Formula, Symmetry, System, Functional, Remark, Result, experiment
Rb3Se5, P1, -, DFT-r2SCAN, -, G 5 GPa; modulus of elasticity 13 GPa, -
ordered Bi2Te1.5S1.5, R3m, -, r2SCAN+rVV10, -, G 20 GPa; modulus of elasticity 49 GPa, -
Y2Bi2O, C2/m, -, r2SCAN+rVV10, -, heat of formation -1.9 eV/atom, -
paraelectric Al2BaO4, -, -, DFT-r2SCAN, -, calculated minimum direct band gap 4.69 eV, "Al2BaO4 (P63): optical gap = 6.5 eV (roughly, at 10 K, by ultraviolet excitation spectroscopy, on a powder)"
half-Heusler NiSnTh, -, -, perturbation theory (r2SCAN), -, ε∞ (AMSET input) 25.7, -
GaKNa2O3, Pnma, -, r2SCANh, -, calculated energy band gap 4.2 eV, -
PdSeS, P212121, -, r2SCAN+rVV10, -, G 24 GPa; modulus of elasticity 62 GPa, -
Ti3GaO, Cmcm, (130) surface, DFT-r2SCAN, -, workfunction 4.0 eV, -
Li2ZrN2, P-3m1, -, "Meep, on r2SCAN with the gap of HSE06", -, metalens zone efficiency at 532 nm 69.6 %, -
FeLa3O6, Cmc21, -, DFT-r2SCAN, -, "Λ50 at 300 K (phonon BTE, r2SCAN) 45.7 nm; four-phonon contribution to the total scattering rate of heat-carrying phonons at 300 K (BTE, r2SCAN) 6.6 %; proportion of κ_lat remaining with grain-boundary scattering in 50 nm grains at 300 K (r²SCAN meta-GGA) 58.4 %", -
RuY3, Pnma, -, DFT-PBEsol, -, ρ_calc 5.94 g/cm^3; energy relative to the most stable decomposition products -14 meV/atom; Fermi-level density of states 0.71 per eV per atom, -
GaRhZr4, P4/mcc, -, DFT-r2SCAN, -, net spin moment 0.0 μ_B/atom, -
CuInTe2, I-42d, -, "Meep, on r2SCAN with the gap of HSE06", -, contrast for dense lines and spaces on the mask 94.7 %; two-pitch best-focus delta of the mask 6.0 nm, -
Ni2Ru, Immm, -, OFR2, -, heat of formation 0.1 eV/atom, -
C2NbZr, R-3m, -, "phonons alone in r2SCAN, at 300 K", -, electron MFP at 300 K 5.1 nm; intrinsic (phonon-limited) resistivity ρ at 300 K 22.47 μΩ cm, "Zr0.5Nb0.5C (alloy, Fm-3m): resistivity = 68 μΩ cm (before irradiation)"
BeMgS2, I-42d, -, r2SCAN+rVV10, -, net spin moment 0.0 μ_B/atom, -
stannite Cu2CdSiTe4, I-42m, "temperature: 300, mass of: Si, mass: 128.0", "Boltzmann equation in r2SCAN, with Si's mass set to 128", -, "r2SCAN Boltzmann-transport lattice thermal conductivity κ_lat at 300 K, averaged over x, y and z, with the mass of one element artificially changed 4.90 W/m·K; r2SCAN Boltzmann-transport lattice thermal conductivity κl along the best-conducting direction at 300 K after mass substitution on one element 5.20 W/m·K; lowest directional κL at 300 K (r2SCAN, phonon BTE, mass of one element altered) 4.31 W/m·K; κ_lat anisotropy ratio (max/min) at 300 K from the r2SCAN phonon BTE with mass substitution on a single element 1.20; r2SCAN BTE isotope-pure κph at T = 300 K, averaged over directions, with one element assigned a different mass 4.96 W/m·K; average phonon linewidth-to-frequency ratio at 300 K from the r2SCAN Boltzmann transport equation with the mass of one element modified 1.71 %", -
Pb3Y(221) slab, Pm-3m, -, DFT-r2SCAN, -, surface energy 0.5 J/m2, -
alpha-GeTe, R3m, (01-15) surface, r2SCAN+D4, -, surface energy 0.3 J/m2, -
AuCu3-type Al3Pu, -, -, "r2SCAN, with independent particles", -, "film extinction coefficient at 365 nm 2.97; n (film, λ = 365 nm) 2.51", -
CuGaTe4Zn2, I-42m, "temperature: 900, carriers: holes, doping: 19", DFT-r2SCAN, -, "hole drift mobility along the second-best axis at T = 900 K from AMSET 28 cm²/(V s); ratio of POP to total scattering rate for holes in the pristine crystal at T = 900 K 91 %; intrinsic hole–polar-phonon scattering rate at 900 K 91.9 per ps; μh (p = 10¹⁹ cm⁻³, 900 K, AMSET) 25 cm²/(V s); AMSET electrical conductivity at 900 K for a hole concentration of 10¹⁹ cm⁻³ 39 S/cm; (S²σ)_max for hole doping along the highest-PF axis (AMSET, T = 900 K) 22.2 μW/(cm K²)", -
Ga2MgN4Sn, Pmn21, -, DFT-r2SCAN, -, ion-clamped dielectric constant 5.59; lowest zone-centre optical mode frequency 123 1/cm; highest optical phonon frequency for q → 0 including the nonanalytic term 731 1/cm; average polar-mode frequency ⟨ω⟩ 521 1/cm, -
O9Ra3Ru2, R-3c, -, DFT-r2SCAN, -, ρ_calc 7.94 g/cm^3; energy relative to the most stable decomposition products -35 meV/atom; crystal binding energy relative to isolated atoms 5.02 eV/atom, -
antiperovskite Mn3InN, Pm-3m, -, "r2SCAN, with independent particles", -, "film extinction coefficient at 193 nm 1.98; n (film, λ = 193 nm) 1.49; film thickness required to reach an optical density of 3 at 193 nm 55 nm", -
La6CoHg2, Amm2, "(001) surface, no spin", DFT-r2SCAN, -, surface energy 0.8 J/m2, -
Be4CdTe5, I-4m2, -, HSE06 with spin-orbit coupling, -, n-side electron DOS mass 0.67 m₀; calculated offset of the lowest direct gap above the band gap 0.00 eV, -
S3Tl2, Cc, -, DFT-r2SCAN, -, K0 20 GPa, -
FeLaMnSi2, I-4m2, -, r2SCAN+DMFT at 600 K with a fixed double counting, -, "T_vis of a 10 nm metal film from DMFT 30 %; band gap in the paramagnetic state (DMFT optics) 0.0 eV; optical spectral weight ratio SW_DMFT/SW_band (0.5 eV cutoff) 66 %; DMFT absorption coefficient at 5000 nm 19.8 per μm; reflectivity at 5000 nm (DMFT) 77 %; solar-weighted absorptance of a smooth, flat surface from dynamical mean-field theory 48.2 %", -
Ca2Li2O10Ta3, I4/mmm, -, DFT-r2SCAN, -, volume per atom 12 Å3/atom, volume = 11.85 Å³/atom (diffraction)
ordered Cd0.5Zn0.5Se0.5S0.5, R3m, -, Boltzmann equation in r2SCAN, -, fraction of the phonon thermal conductivity carried by interband tunneling at 300 K (r2SCAN BTE) 1.77 %; anisotropy factor κ_lat(max)/κ_lat(min) at T = 300 K from the BTE with the r2SCAN meta-GGA 1.07; smallest eigenvalue of the κL tensor at 300 K (r2SCAN-BTE) 5.41 W/m·K; r2SCAN BTE mode-averaged phonon linewidth normalized by frequency at 300 K 3.23 %; average lattice thermal conductivity at 300 K (r2SCAN) 5.53 W/m·K, -
GaTeY2, R-3m, "temperature: 300, mass of: Te, mass: 300.0", "Boltzmann equation in r2SCAN, with Te's mass set to 300", "without scattering by electrons; metallic, and in good metals electrons carry most of the heat; the lattice part leaves out scattering by electrons, so may be too high", "r2SCAN Boltzmann-transport lattice thermal conductivity κ_lat at 300 K, averaged over x, y and z, with the mass of one element artificially changed 4.50 W/m·K; r2SCAN Boltzmann-transport lattice thermal conductivity κl along the best-conducting direction at 300 K after mass substitution on one element 5.07 W/m·K; lowest directional κL at 300 K (r2SCAN, phonon BTE, mass of one element altered) 4.21 W/m·K; κ_lat anisotropy ratio (max/min) at 300 K from the r2SCAN phonon BTE with mass substitution on a single element 1.20; r2SCAN BTE isotope-pure κph at T = 300 K, averaged over directions, with one element assigned a different mass 4.61 W/m·K; lattice thermal conductivity along the a axis at 300 K from the Boltzmann transport equation in r2SCAN with the atomic mass of one element changed 4.21 W/m·K", -
O13P3Ti3, P21/m, -, DFT-r2SCAN, -, heat of formation -2.8 eV/atom, -